First-principles data

Compound & Space group & Case & Theory & Calculated band gap [eV] & experiment \\
\hline
lithium gallium sulfide (LiGaS$_2$) & I$\bar{4}$2d, #122 & - & hybrid DFT (HSE06) & 4.25 & LiGaS2 (orthorhombic Pna21): band gap 4.15 eV (single crystal, optical absorption) \\
MnWTa$_2$ & Fm$\bar{3}$m, #225 & - & DFT (LDA) & 0.00 & - \\
Pt$_4$BaSi$_4$ & I4/m, #87 & (001) facet, 6.9 Å thin film & DFT (r2SCAN) & 0.00 & - \\
ScCa$_2$SbO$_6$ & Fm$\bar{3}$m, #225 & - & revTPSS & 3.88 & - \\
Hf2Au8Zn & Immm & (001) surface, 12.7 Å film & DFT (PBEsol) & 0.00 & - \\
ZnLi$_2$GeS$_4$ & C2, #5 & - & DFT (LDA) & 2.56 & ZnLi2GeS4 (α, orthorhombic): band gap 4.07 eV \\
Co$_2$BaSi$_2$ & I4/mmm, #139 & (100) facet, 7.8 Å thin film & v2-sregTM & 0.00 & - \\
VNiPd6 & P4/mmm & - & DFT (r2SCAN) & 0.00 & - \\
Hg$_2$MgSe$_3$ & Imm2, #44 & (100) facet, 8.6 Å thin film & hybrid DFT (HSE06) & 1.91 & - \\
Pd$_4$Ti$_2$ZrSb$_4$ & I$\bar{4}$2m, #121 & - & TASK & 0.91 & - \\
InSrP & Pnma, #62 & (100) facet, 3.7 Å thin film & SCAN+rVV10 & 0.53 & - \\
TiGeO$_4$ & I$\bar{4}$m2, #119 & - & hybrid DFT (HSE06) & 4.13 & - \\
CuAsTe$_3$ & Cmc2$_1$, #36 & (100) facet, 8.5 Å thin film & DFT (LDA) & 0.26 & - \\
MoCoP & Pnma & (100) surface, 8.6 Å film & DFT (LDA) & 0.00 & - \\
Cu$_5$Rh$_2$ & C2/c, #15 & (110) facet, 8.3 Å thin film & HSEsol & 0.00 & - \\
Al$_5$InSb$_6$ & Pm, #6 & - & TPSS & 1.13 & - \\